Computed values

Mn<sub>2</sub>AuAl (Fm-3m); r²SCAN; formation energy -0.23 eV/atom
YNiHfN<sub>3</sub> (C2/m); r²SCAN; formation energy -1.15 eV/atom
Hf<sub>3</sub>P<sub>2</sub>S<sub>3</sub> (R-3m); r²SCAN+rVV10; formation energy -1.32 eV/atom
Ti<sub>9</sub>N (P-3m1); r²SCAN; formation energy -0.38 eV/atom
CoAl<sub>2</sub>Se<sub>4</sub> (Pna2<sub>1</sub>); r²SCAN+rVV10; formation energy -0.79 eV/atom
Ba<sub>4</sub>Zn<sub>3</sub>Fe<sub>2</sub>Si<sub>3</sub>O<sub>16</sub> (P1); r²SCAN; formation energy -2.62 eV/atom
Ge<sub>2</sub>C (Cmmm); r²SCAN; formation energy 0.34 eV/atom
InTaF3 (P-1); r²SCAN; formation energy -2.44 eV/atom
Sc2MoN4 (P2/c); r²SCAN; formation energy -1.19 eV/atom
AcCoNi<sub>2</sub> (R-3m); GGA-PBEsol; formation energy -0.10 eV/atom
CuCoSe<sub>2</sub> (P6<sub>3</sub>mc); r²SCAN+rVV10; formation energy -0.17 eV/atom
Mn4Ga5Al4Si2 (P-1); r²SCAN; formation energy -0.12 eV/atom
CrHfNSe<sub>2</sub> (P2<sub>1</sub>/m); r²SCAN+rVV10; formation energy -1.38 eV/atom
MnS<sub>2</sub> (Pnnm), NSP calculation; r²SCAN+rVV10; formation energy -0.51 eV/atom; vs experiment: MnS2 (hauerite, Pa-3): formation enthalpy -223.8 kJ/mol (298 K)
Ga2TaO5 (P21/c); r²SCAN; formation energy -2.41 eV/atom
perovskite CaMnO<sub>3</sub> (Pnma); r²SCAN+U; formation energy -2.54 eV/atom; vs experiment: formation enthalpy -1238 kJ/mol (powder)
GeSb2Se5 (C2/m); r²SCAN+rVV10; formation energy -0.27 eV/atom
Ba<sub>2</sub>Si(BF<sub>4</sub>)<sub>2</sub>F<sub>6</sub> (C2/m); r²SCAN; formation energy -3.64 eV/atom
chalcopyrite MgSiAs<sub>2</sub> (I-42d); HSE; formation energy -0.39 eV/atom
LaAuRuO<sub>4</sub> (Pbcm); r²SCAN; formation energy -1.73 eV/atom
Cu2C (Pnnm); r²SCAN; formation energy 0.88 eV/atom
Si3O4N2H2 (I-42m); r²SCAN+rVV10; formation energy -2.02 eV/atom
Zn<sub>2</sub>AsI (I-42d); HSE; formation energy -0.44 eV/atom
CaCrSb (Pnma); r²SCAN+rVV10; formation energy -0.67 eV/atom
NiScRhO<sub>5</sub> (P2<sub>1</sub>/c); HSE; formation energy -1.73 eV/atom
Ca<sub>3</sub>Zr<sub>4</sub>As<sub>3</sub> (C2/m); r²SCAN; formation energy -0.88 eV/atom
Ag3ScZrTe5 (P21/m); r²SCAN+rVV10; formation energy -0.66 eV/atom
Tl<sub>2</sub>Ca<sub>2</sub>O<sub>5</sub> (Cmcm); r²SCAN; formation energy -1.87 eV/atom
Ti2W3Ni (P4/mmm); BEEF-vdW; formation energy -0.15 eV/atom
Al<sub>2</sub>Hf<sub>3</sub>N<sub>5</sub> (C2/m); r²SCAN; formation energy -1.51 eV/atom
Bi<sub>4</sub>OTe<sub>3</sub>IF<sub>3</sub> (P3m1); r²SCAN; formation energy -1.11 eV/atom
FeNbTe<sub>2</sub> (Pmna); r²SCAN+rVV10; formation energy -0.35 eV/atom